[LDA] TaTiSi₂ (space group Cmmm, #65), +1.6% isotropic strain within the (010) plane: density of states within about 0.2 eV of the Fermi level = 0.528 states/eV per atom, energy relative to the unstrained cell = 8.643 meV/atom, mean in-plane stress, positive in tension = 5.720 GPa
[LDA] Li₂AgAl (space group F4̄3m, #216): density of states within about 0.2 eV of the Fermi level = 0.323 states/eV per atom, mean Fermi velocity = 9.901 10⁵ m/s
[GFN1-xTB (tight binding)] ZrPtSe₄ (space group P2/m, #10), P = 2 GPa (remark: doubtful: it relaxed to a cell whose proportions differ from the given one's by over 8%): density of states within about 0.2 eV of the Fermi level = 0.175 states/eV per atom
[LDA] HfTi₂ (space group C2/m, #12), uniaxial ε_[001] = +2.4%, ε⊥ = 0: density of states within about 0.2 eV of the Fermi level = 1.181 states/eV per atom
[r2SCAN] CaMnBi2 (space group P4/nmm) (remark: not the ground state): density of states within about 0.2 eV of the Fermi level = 0.573 states/eV per atom, spin polarisation near the Fermi level = -30.00 %, largest spin moment on one atom = 4.032 μB; vs expt.: ordered moment = 3.68 μB (single crystal, for Mn, 50 K, single-crystal neutron diffraction)
[MS2] Ta₂S₅ (space group Cmmm, #65): density of states within about 0.2 eV of the Fermi level = 0.523 states/eV per atom
[PBE] FeS (iron monosulfide) (space group P6₃/mmc, #194): density of states within about 0.2 eV of the Fermi level = 1.052 states/eV per atom, mean Fermi velocity = 2.656 10⁵ m/s
[PBE] TiNbSi₄ (space group Amm2, #38): density of states within about 0.2 eV of the Fermi level = 0.403 states/eV per atom
[vdW-DF] WC-type tantalum(III) nitride, uniaxially strained by +2.4% along [11̄00]: density of states within about 0.2 eV of the Fermi level = 0.027 states/eV per atom, energy relative to the unstrained cell = 10.33 meV/atom, uniaxial stress, positive in tension = 12.28 GPa
[PBE] TaWC₂ (space group Pmm2, #25), (001) biaxial strain, ε∥ = +2%, ε⊥ = 0: density of states within about 0.2 eV of the Fermi level = 0.655 states/eV per atom, mean Fermi velocity = 3.517 10⁵ m/s, energy relative to the unstrained cell = 22.05 meV/atom, mean in-plane stress, positive in tension = 15.36 GPa
[r2SCAN+rVV10] fluorite-type Al2Cu (space group Fm-3m): density of states within about 0.2 eV of the Fermi level = 0.268 states/eV per atom, mean Fermi velocity = 11.87 10⁵ m/s, shear modulus (Hill average) = 64.32 GPa, Young's modulus (Hill average) = 161.0 GPa, elastic constant C11 = 182.0 GPa, elastic constant C12 = 71.24 GPa; vs expt.: Al2Cu (I4/mcm): shear modulus = 41.4 GPa (4.2 K, ultrasonic pulse-echo), Young's modulus = 103 GPa
[r2SCAN+D3(BJ)-ATM] β′-AgZn: density of states within about 0.2 eV of the Fermi level = 0.233 states/eV per atom, mean Fermi velocity = 15.29 10⁵ m/s
[PBEsol] AuTlTe₂ (space group I4̄m2, #119), (001) biaxial strain, ε∥ = -2.25%, ε⊥ = 0: density of states within about 0.2 eV of the Fermi level = 0.451 states/eV per atom, mean Fermi velocity = 7.058 10⁵ m/s, energy relative to the unstrained cell = 7.720 meV/atom, mean in-plane stress, positive in tension = -2.054 GPa
[PBE+D3(BJ)] NbReS₂Se₂ (space group P3m1, #156): density of states within about 0.2 eV of the Fermi level = 0.742 states/eV per atom, spin polarisation near the Fermi level = 7.93 %, largest spin moment on one atom = 0.184 μB
[LDA] Nb₂TaCN₂ (space group I4mm, #107), in the unit cell of Nb₂VCN₂: density of states within about 0.2 eV of the Fermi level = 0.431 states/eV per atom
[PBE] AuTe₂Cl (space group Cmcm, #63), uniaxially strained by +0.5% along [100] (remark: doubtful): density of states within about 0.2 eV of the Fermi level = 0.105 states/eV per atom
[LDA (VWN)] hcp copper, +1.5% isotropic strain within the (101̄0) plane: density of states within about 0.2 eV of the Fermi level = 0.328 states/eV per atom, mean Fermi velocity = 9.700 10⁵ m/s
[PBE+D3] AgAs₃ (space group Pm3̄m, #221) (remark: doubtful: the k-mesh, or the interpolation on it, may be too coarse): density of states within about 0.2 eV of the Fermi level = 0.591 states/eV per atom, mean Fermi velocity = 6.791 10⁵ m/s
[PBEsol] AgBi₃ (space group Cmmm, #65): density of states within about 0.2 eV of the Fermi level = 0.525 states/eV per atom, mean Fermi velocity = 8.112 10⁵ m/s
[revPBE] Ru (elemental ruthenium), -1.6% isotropic strain within the (101̄0) plane: density of states within about 0.2 eV of the Fermi level = 0.790 states/eV per atom, mean Fermi velocity = 6.832 10⁵ m/s
[PBEsol] Cr2NbMoN4 (space group P3m1), +1% biaxial strain in the (0001) plane: density of states within about 0.2 eV of the Fermi level = 0.508 states/eV per atom, energy relative to the unstrained cell = 3.898 meV/atom, mean in-plane stress, positive in tension = 6.910 GPa
[PBE] RuNi3Cu2Al4 (space group P3m1): density of states within about 0.2 eV of the Fermi level = 0.491 states/eV per atom
[rev-vdW-DF2] CdSiSbCl (space group P3m1, #156): density of states within about 0.2 eV of the Fermi level = 0.517 states/eV per atom
[LDA (VWN)] Fe₂Co₂PdNi₃ (space group Pmm2, #25): density of states within about 0.2 eV of the Fermi level = 0.792 states/eV per atom, spin polarisation near the Fermi level = -54.61 %, largest spin moment on one atom = 2.868 μB